crystal  space group  case  theory  remark  result  measured
Th3P4-type Nd₃Se₄  -  (211)-oriented surface  RPBE  on the first side of (211), next to Nd  barrier to splitting gaseous H2 in RPBE 0.257 eV; transition-state energy for splitting H2 in RPBE 0.26 eV; energy of H2's fragments side by side in RPBE -0.90 eV  -
Pd₂Pt₈Zn  C2/m  -  r2SCAN  -  shear modulus 68 GPa; Young's modulus 186 GPa  -
BaCr2As2  I4/mmm  -  r2SCAN  -  theoretical band gap 0.00 eV  band gap = 0 eV (a metal, no gap)
Zr₆O  P3̄1m  -  r2SCAN  -  volume 20.5 Å³ per atom  -
ScMg₃  Pm3̄m  -  r2SCAN  -  formation energy -0.03 eV per atom  -
Ti₁₁ReB₂₄  R3̄m  Re at infinite dilution  r2SCAN  -  heat of solution of the dopant -0.02 eV; heat of solution of the dopant at saturation 1.36 eV; change of volume by one atom of the dopant -0.9 Å³; binding energy of the dopant with a vacancy 1.07 eV  -
ordered Ge₀.₀₆₂₅Si₀.₉₃₇₅F₄  P4̄3m  -  rev-vdW-DF2  -  net magnetic moment 0.00 μB per atom  -
Zn₈Ga₁₅TiO₃₂  R3̄m  -  r2SCANh  the magnetic order is undecided  net magnetic moment 0.02 μB per atom  -
Sr₂YTaO₆  I4/m  -  r2SCAN  -  density 6.36 g/cm³; energy above competing phases 16 meV/atom; cohesive energy 6.71 eV/atom  -
Pb2CoWO6  C2/m  -  r2SCAN+rVV10  -  formation energy -1.75 eV per atom  -
La₃Zn₄Ga₄  Immm  (105)-oriented surface  r2SCAN  -  surface energy 1.12 J/m²  -
RbAlW2O8  P-3m1  -  r2SCAN+U  -  net magnetic moment 0.00 μB per atom  -
MgMn₂O₄  I4₁/amd  (001)-oriented surface  r2SCAN  may be polar  surface energy 1.13 J/m²  -
Li4CoH5  I4/m  -  r2SCAN  -  elongation of the equilibrium shape 1; flatness of the equilibrium shape 1; mean surface energy of the equilibrium shape 0.58 J/m²; formation energy of a 5 nm particle -0.346 eV per atom  -
Ba2Nb5O9  P4/mmm  -  r2SCAN  -  formation energy -2.82 eV per atom  -
InSiS3  P-31m  -  the study of doping limits (r2SCAN+rVV10, against HSE06's band edges)  -  n-type doping limit below the conduction-band bottom -0.51 eV; p-type doping limit above the valence-band top 1.06 eV  -
Ca₂Ag₅Zn₅  Pmmm  -  r2SCAN  -  net magnetic moment 0.00 μB per atom  -
CaCoGe2O6  C2/c  -  HSE06  -  net magnetic moment 0.00 μB per atom  -
BiCoO3  Pnma  (100) surface, on: cation  r2SCAN+U  -  adsorption energy of NH3 on a metal or metalloid ion -0.86 eV  -
SrIn₂P₂  P6₃/mmc  V_In⁰, In-rich growth conditions  r2SCAN+rVV10  -  formation energy 2.95 eV  -
Zr₈C₃N₂  C2/m  -  r2SCAN  -  net magnetic moment 0.00 μB per atom  -
Heusler ScPd₂Sn  Fm3̄m  -  r2SCAN  -  volume 17.5 Å³ per atom  volume = 17.19 Å³/atom (diffraction)
Y₃CoO₆  R3̄  (213̄4)-oriented surface, against: CdTe  band alignment (HSE06, as a correction to r2SCAN+rVV10)  about 0.6 eV less on a face of like energy  barrier for electrons from CdTe by HSE06 at the most stable face 2.72 eV  -
NaCo₃O₆  C2/m  (001)-oriented surface  r2SCAN  -  adsorption energy of O by r2SCAN 3.362 eV; adsorption energy of OOH by r2SCAN 4.03 eV; adsorption energy of O less that of OOH by r2SCAN -0.66 eV  -
Sc₂GeO₅  C2/c  -  derived from HSE06, and from the study of self-trapping (r2SCAN, with the carrier's self-interaction removed), with any spin-orbit correction  -  theoretical band gap, with any spin-orbit shift, less the depth of the self-trapped hole's level 4.15 eV  -
Mn2Sb2O7  Fd-3m  -  r2SCAN  -  formation energy -1.68 eV per atom  -
MgV₂O₅  Cmcm  -  r2SCAN+rVV10  -  net magnetic moment 0.00 μB per atom  -
hexagonal InGaO₃  P6₃/mmc  (101̄0)-oriented surface  r2SCAN  -  ionization potential 6.18 eV  -
LuSc7Al24N32  Cmm2  -  r2SCANh  -  net magnetic moment 0.00 μB per atom  -
Hf₅CoSb₂  I4/mcm  (210)-oriented surface  r2SCAN  -  surface energy 1.50 J/m²  -
SrZnO₂  Pnma  -  r2SCAN  -  volume 13.8 Å³ per atom  volume = 13.90 Å³/atom (diffraction)
ordered In₀.₂₅Ga₁.₇₅O₃  P1̄  -  HSE06  -  density 6.02 g/cm³; energy above competing phases 7 meV/atom  -